B1 Ca2 Cl1 N2 (space group R3̄m); PET-OMAD-S (machine-learned potential) (remark: without LO-TO splitting); highest phonon wavenumber at q = 0 (without LO–TO splitting) 1743 1/cm
KSe4S4 (space group I-4); GGA-PBEsol (remark: doubtful: it relaxed to a cell whose proportions differ from the given one's by over 8%); formation energy per atom -0.1 eV/atom
Al1 B1 N1 P1 (space group Pmm2); CHGNet 0.3.0 (machine-learned potential) (remark: doubtful: it relaxed to a cell whose proportions differ from the given one's by over 8%); cell volume per atom 12 Å³/atom
Na2 O4 Te1 (space group I4/mmm); r²SCAN; cell volume per atom 13 Å³/atom [observed: Na2 O4 Te1 (Pbcn): volume = 13.22 Å³/atom (diffraction)]
Au2 Ba1 S4 Sn1 (space group I222); r²SCAN; electron band mass 0.41 m₀
Bi1 Hf1 Zn1 (space group I4/mmm); PET-OMat-S (machine-learned potential); wavenumber of the lowest-lying optical phonon at the Brillouin zone centre (negative if imaginary) 57.34 1/cm
F4 In2 Sr1 (space group I4/mmm); vdW-DF2; C13 9.28 GPa; C33 15.55 GPa; C44 12.16 GPa; isotropic Poisson ratio (VRH) 0.216
Cs1 F6 Li1 Pt1 (space group P312); SCAN (remark: doubtful); electron band mass 4.80 m₀
Cd2 Hg1 Se3 (space group Cc), -0.75% (001) biaxial strain; r²SCAN; total energy per atom referenced to zero strain 0.844 meV per atom; mean in-plane stress (negative in compression) -0.626 GPa
Cs1 F6 K1 Ti1 (space group P312); GGA-PBEsol; cell volume per atom 22 Å³/atom
OI2 (space group I41/amd); HSE06+D3(BJ) (remark: without LO-TO splitting); highest phonon wavenumber at q = 0 (without LO–TO splitting) 567 1/cm
Ag1 Cu1 Hg1 S4 Sn1 (space group I4̄), (001) biaxial strain, ε∥ = +2.25%, ε⊥ = 0; r²SCAN; mean NN distance 2.415 Å; minimum first-shell distance around Sn 2.463 Å; largest Sn–ligand distance in the first coordination shell 2.463 Å